RPA@r2SCAN gives CaAl2S4 (I422) a formation enthalpy of -1.74 eV/atom.
Hartree-Fock+SOC predicts that InGaTe2 (I4/mcm) (-1.5% uniaxial strain along [100]) has a volume per atom of 38.2 Å³ per atom.
PET-OMAD-S (machine-learned potential) gives Zr3Pb (P63/mmc) a lowest ω_opt(Γ) (< 0 if imaginary) of 53.24 cm^-1.
PBEsol gives Ta2RuAl (Immm) a formation enthalpy of -0.32 eV/atom.
vdW-DF3-opt2 predicts that HfTiSe2Te2 (P3m1) (in the HfZrSe2Te2 lattice) has a calculated bandgap of 0.00 eV.
r2SCAN predicts that A15 V3Au (-1.2% biaxial strain parallel to (001)) has a volume per atom of 13.9 Å³ per atom. Experimentally, unstrained V3Au (Pm-3m) has a volume of 15.57 Å³/atom (diffraction).
HSEsol gives SC16 GaAs a calculated bandgap of 0.00 eV. In the lab, GaAs (F-43m) shows a band gap of 1.35 eV (direct).
r2SCAN+D3(BJ) gives MgTi2Au3 (P4/mmm) a magnetization M of 0.33 μB/atom.
OFR2 gives NiAuAl2 (P3m1) a density of electronic states g(E) within roughly 0.2 eV on either side of the Fermi level of 0.426 states/eV per atom and a Fermi velocity averaged over the Fermi surface of 5.915 10⁵ m/s.
PET-OMat-S (machine-learned potential) gives HfRuGa5 (P4/mmm) an arithmetic mean of the Voigt and Reuss shear moduli of 45.89 GPa, an E_Hill of 120.6 GPa, a single-crystal elastic constant C11 of 174.4 GPa, a single-crystal elastic constant C12 of 50.37 GPa, a single-crystal elastic constant C13 of 89.01 GPa and a single-crystal elastic constant C33 of 173.7 GPa.
PBEsol gives Cu7Si (Fm-3m) an electron-phonon coupling strength λ of 0.193 and a mean free path of electrons at room temperature of 19.30 nm.
HISS predicts that C11b Cr2Al (-1.6% biaxial strain parallel to (110)) has a volume per atom of 11.8 Å³ per atom.
PET-OMat-S (machine-learned potential) predicts that Ta6GaSi (Pm-3) has a B0 of 186 GPa.
HSE06 gives PdTl2Cl6 (Fm-3m) a lowest ω_opt(Γ) (< 0 if imaginary) of 24.12 cm^-1.
r2SCAN predicts that CsMgSbBr6 (P312) (at a pressure of 3 GPa) has an a of 7.107 Å, a c-axis lattice parameter of 6.841 Å, a ρ of 4.208 g/cm3, an average nearest-neighbor distance of 2.739 Å, a minimum distance from Sb to its nearest neighbors of 2.782 Å and a distance from Sb to its farthest first-shell neighbor of 2.782 Å.
r2SCAN+D3(BJ) predicts that Y2InSbTe6 (Cm) (in the Bi2InSbTe6 lattice) has an average nearest-neighbor distance of 2.938 Å and a mean distance between the yttrium site and the 6 closest atoms of 3.071 Å.
HSE06 predicts that NaBiSn2O6 (R3) has a lowest ω_opt(Γ) (< 0 if imaginary) of 119.7 cm^-1.
PBEsol predicts that Cs5K3S2Se2 (Cm) (remark: doubtful) has a direction-averaged hole mass mh (harmonic mean) of 2.368 m_0.
r2SCAN gives LiCdSeI (R3m) an isotropic average of the lattice thermal conductivity tensor at room temperature of 2.954 W/m-K, a basal-plane (⊥ c) lattice thermal conductivity at room temperature of 3.436 W/m-K, a c-axis phonon thermal conductivity κph at room temperature of 1.992 W/m-K and a lattice thermal conductivity (κxx + κyy + κzz)/3 at room temperature with one isotope per element of 2.983 W/m-K.
rSCAN predicts that Li2TiN2 (P-3m1) (on the lattice of Li2HfN2) has a calculated direct band gap of 1.558 eV.
PBEsol gives BaPbSe2 (R-3m) a B0 of 46 GPa.
r2SCAN gives ThNBr (P4/nmm) (-0.5% biaxial strain parallel to (001)) an a of 4.051 Å, a c-axis lattice parameter of 8.281 Å, a ρ of 7.965 g/cm3, an average nearest-neighbor distance of 2.671 Å, a minimum distance from N to its nearest neighbors of 2.337 Å and a distance from N to its farthest first-shell neighbor of 2.337 Å. Experiment gives unstrained ThNBr (PbFCl type, P4/nmm) a = 4.11, c = 7.468 Å.
PBEsol gives AlNbO4 (P21212) a calculated bandgap of 2.29 eV.
PBEsol predicts that SrRh2SiAs (I4mm) has a B0 of 97 GPa.
PBEsol gives Si5C (P3m1) (+1.6% biaxial strain in (0001), no Poisson relaxation) (remark: without LO-TO splitting) an ω_max(Γ) of 714 cm^-1.
r2SCAN predicts that SnSi2P3 (P1) (remark: doubtful: it includes the strain energy of another functional's geometry) has an alloy formation enthalpy from the R3m parent compounds SnP and SiP of 23.16 meV per atom.
SevenNet-l3i5 (machine-learned potential) predicts that CdPbBr6 (R-3) has a B0 of 12 GPa.
PBEsol predicts that InGa5BAs7 (R3m) has a formation enthalpy of -0.14 eV/atom.
MACE-MPA-0 (machine-learned potential) gives Mg2BN2Cl (C2/c) (remark: without LO-TO splitting) an ω_max(Γ) of 1689 cm^-1.
PBEsol gives Cd3Hg2S4Te (R3m) an arithmetic mean of the Voigt and Reuss shear moduli of 15.13 GPa, an E_Hill of 41.59 GPa, a single-crystal elastic constant C11 of 80.70 GPa, a single-crystal elastic constant C12 of 44.47 GPa, a single-crystal elastic constant C13 of 39.81 GPa and a single-crystal elastic constant C33 of 88.08 GPa.
r2SCAN gives BaCa2Ta2O8 (R3m) a volume per atom of 15.7 Å³ per atom.
optB88-vdW gives Zr3NiN (Cmcm) a density of electronic states g(E) within roughly 0.2 eV on either side of the Fermi level of 0.541 states/eV per atom.